Q: What does r²SCAN give for BiGaS3 (P2_1/m)?
A: The conduction-band effective mass is 0.45 mₑ.

Task: estimate the GGA-PBEsol result for HgTe (P4_2/mnm) (+1% (001) biaxial strain).
Answer: mean atomic volume 36.9 Å³ per atom
In the lab, unstrained HgTe (F-43m) shows a volume of 33.50 Å³/atom (diffraction).